{"formula": "anatase TiO2", "sg": "I41/amd", "experiment": "volume 11.36 Å³/atom (diffraction)", "xc": "GFN1-xTB (tight binding)", "volume [Å³ per atom]": 10.2}
{"formula": "YBaCuRuO5", "sg": "P4mm", "xc": "PBEsol", "volume [Å³ per atom]": 12.6}
{"formula": "B20 nickel monosilicide", "sg": "P2_13", "experiment": "NiSi (Pnma): volume 12.10 Å³/atom (diffraction)", "xc": "LDA", "volume [Å³ per atom]": 10.9}
{"formula": "AgInSTe", "sg": "I212121", "case": "-0.75% uniaxial strain along [010]", "xc": "PBE+D3", "volume [Å³ per atom]": 28.6}
{"formula": "Pb3HgSnS5", "sg": "I4mm", "xc": "PET-OMat-S (machine-learned potential)", "volume [Å³ per atom]": 26.0}
{"formula": "MgSnO2", "sg": "P4mm", "xc": "PBE+D3(BJ)", "volume [Å³ per atom]": 17.2}
{"formula": "L21 Co2CrSi", "xc": "PET-OMat-S (machine-learned potential)", "volume [Å³ per atom]": 11.2}
{"formula": "Sn5C", "sg": "P3m1", "xc": "PBE", "volume [Å³ per atom]": 30.1}
{"formula": "rhombohedral KNbO3", "sg": "R3m", "case": "-0.5% uniaxial strain along [11-20]", "experiment": "unstrained KNbO3 (P4mm): volume 12.98 Å³/atom (diffraction)", "xc": "MACE-MPA-0 (machine-learned potential)", "volume [Å³ per atom]": 13.7}
{"formula": "Ta3Ni2Al4", "sg": "C222", "xc": "PBEsol", "volume [Å³ per atom]": 15.2}
{"formula": "Ti2CN", "sg": "R-3m", "case": "uniaxial strain ∥ [0001]: -1.6%", "xc": "PBEsol", "volume [Å³ per atom]": 9.5}
{"formula": "Sr2FeTaO6", "sg": "P4/mmm", "case": "uniaxial strain ∥ [100]: +0.5%", "experiment": "unstrained Sr2FeTaO6 (P21/c): volume 12.57 Å³/atom (diffraction)", "xc": "MACE-MPA-0 (machine-learned potential)", "volume [Å³ per atom]": 13.2}